{"compound": "3R-Ta2CS2", "space_group": "R-3m", "method": "r2SCAN+D3(BJ)", "DOS within ~0.2 eV of EF [states/eV per atom]": 0.263}
{"compound": "BiTaSe4 (bismuth tantalum selenide)", "space_group": "C2/m", "method": "rev-vdW-DF2", "DOS within ~0.2 eV of EF [states/eV per atom]": 0.203}
{"compound": "Hf2Zr2CN3", "space_group": "P3m1", "system": "biaxial ε∥ = +3%, (0001) plane", "method": "GGA-PBEsol", "DOS within ~0.2 eV of EF [states/eV per atom]": 0.254, "E_strain [meV atom⁻¹]": 37.81, "direction-averaged in-plane stress σip (positive for tension) [GPa]": 16.67}
{"compound": "NbTi4Mo5 intermetallic", "space_group": "P4/mmm", "method": "GAM", "DOS within ~0.2 eV of EF [states/eV per atom]": 1.632}
{"compound": "Hf3PdCoCuAl3", "space_group": "P-6", "method": "LDA", "DOS within ~0.2 eV of EF [states/eV per atom]": 0.381}
{"compound": "Co5Cu3 intermetallic", "space_group": "R-3m", "method": "WC", "DOS within ~0.2 eV of EF [states/eV per atom]": 1.080, "electron spin polarization in an energy window around EF [%]": -71.72, "max. atomic spin moment ms [Bohr magnetons]": 1.610}
{"compound": "Cu2MnGeS4", "space_group": "I-42m", "system": "biaxial ε∥ = +1%, (001) plane", "expt.": "unstrained Cu2MnGeS4 (Pmn21): ordered moment = 4.3 μB (for Mn, neutron diffraction)", "method": "rVV10", "DOS within ~0.2 eV of EF [states/eV per atom]": 0.125, "electron spin polarization in an energy window around EF [%]": 18.29, "max. atomic spin moment ms [Bohr magnetons]": 4.107, "E_strain [meV atom⁻¹]": 0.953, "direction-averaged in-plane stress σip (positive for tension) [GPa]": 0.813}
{"compound": "CuZrP2", "space_group": "P4/nmm", "system": "at 3 GPa", "method": "LDA", "DOS within ~0.2 eV of EF [states/eV per atom]": 0.324}
{"compound": "Fe5Pt4Ni", "space_group": "Pmmm", "method": "AM05", "DOS within ~0.2 eV of EF [states/eV per atom]": 0.668, "electron spin polarization in an energy window around EF [%]": -38.73, "max. atomic spin moment ms [Bohr magnetons]": 2.824}
{"compound": "ZrNi2Si2 (zirconium nickel silicide)", "space_group": "I4/mmm", "system": "biaxially strained by +2% in the (100) plane, cell otherwise fixed", "method": "rMS-RPBEl", "DOS within ~0.2 eV of EF [states/eV per atom]": 0.591}
{"compound": "TiZnAl intermetallic", "space_group": "P6_3/mmc", "method": "LDA (VWN)", "remark": "doubtful", "DOS within ~0.2 eV of EF [states/eV per atom]": 0.524}
{"compound": "HfTi5Sn4 intermetallic", "space_group": "P4/m", "method": "GGA-PBEsol", "DOS within ~0.2 eV of EF [states/eV per atom]": 0.918}